First-principles data

* HfRh in Pm-3m: rVV10 E_f -0.83 eV/atom; vs lab value: formation enthalpy -191.6 kJ/mol (experimental value quoted from Topor and Kleppa)
* Tl2Te in C2/c: r2SCAN+D3 E_f -0.35 eV/atom; vs lab value: formation enthalpy -92 kJ/mol (298 K)
* AsCNb2 MAX phase in P6_3/mmc: B3LYP E_f -0.67 eV/atom
* BaO9Te4 in C2/c: r2SCAN+D4 E_f -1.50 eV/atom
* tetragonal O3PbTi: vdW-DF3-opt2 E_f -2.51 eV/atom; vs lab value: formation enthalpy -1194 kJ/mol (298 K, Kubaschewski's thermochemical tables)
* MgS in F-43m: HSE06+D3 E_f -1.60 eV/atom; vs lab value: MgS (Fm-3m): formation enthalpy -347 kJ/mol (298 K)
* hexagonal MnPtGa in P63/mmc: hybrid DFT (HSE06) E_f -0.75 eV/atom
* NaInSe2 in R-3m: r2SCAN+D4 E_f -1.01 eV/atom
* Cu2Sc in I4/mmm: BLYP E_f -0.33 eV/atom
* CsAg5Te3 in P42/mnm: rev-vdW-DF2 E_f -0.27 eV/atom
* CeOs4P12 in Im-3: optB88-vdW E_f -0.62 eV/atom
* Ca3Ga3TaSi2O14 in P321: vdW-DF-cx E_f -2.76 eV/atom
* O5PRbTi in Pna2_1: rev-vdW-DF2 E_f -2.74 eV/atom
* Cs2HgSn3S8 in P212121: r2SCAN+D3 E_f -0.75 eV/atom
* Fe2O4Si in Pnma: BLYP E_f -1.76 eV/atom; vs lab value: formation enthalpy -1480 kJ/mol (orthorhombic)
* C15 Pt2Tm, geometry optimized with r2SCAN: RPA E_f -1.13 eV/atom
* B1 SeSr: revTPSS E_f -2.19 eV/atom; vs lab value: formation enthalpy -385.8 kJ/mol (298 K)
* α-MoO3 in Pnma: r2SCAN+rVV10 E_f -2.07 eV/atom; vs lab value: formation enthalpy -745.3 kJ/mol (298 K, Kubaschewski thermochemical tables)
* O7Ti4 in P-1: BLYP E_f -3.11 eV/atom; vs lab value: formation enthalpy -3404.5 kJ/mol (single crystal, 298.15 K, 3rd law equilibria)
* AlB2-type B2Zr: BEEF-vdW E_f -1.02 eV/atom; vs lab value: formation enthalpy -78 kcal/mol (C32, 298 K)
* AlB2-type B2Lu in P6/mmm: optB88-vdW E_f -0.72 eV/atom
* Eu3S9Sb4 in Pnma: BLYP (remark: it relaxed far from the starting structure) E_f -0.98 eV/atom
* Mn3B4 in Immm: HSEsol E_f -0.20 eV/atom; vs lab value: formation enthalpy -236.4 kJ/mol (orthorhombic, 298 K)
* F3Sb in Ama2: vdW-DF-cx E_f -2.34 eV/atom; vs lab value: formation enthalpy -915.9 kJ/mol, or -2.373 eV/atom (298 K)